DFT (PBE) predicts that ScNbO4 [Cmmm] has a volume of 12.1 Å³/atom.

DFT (LDA) gives Pt2NiPdSi2 [P-4m2] (superlattice period 1 + 1) a volume of 14.3 Å³/atom.

GFN1-xTB (tight binding) gives Si-I a volume of 22.0 Å³/atom. As measured, it has a volume of 20.02 Å³/atom (298 K, diffraction).

DFT (PBE) gives cubic LaAlO3 [Pm-3m] a volume of 11.1 Å³/atom. Measurements on LaAlO3 (Pm-3m) find a volume of 11.11 Å³/atom (diffraction).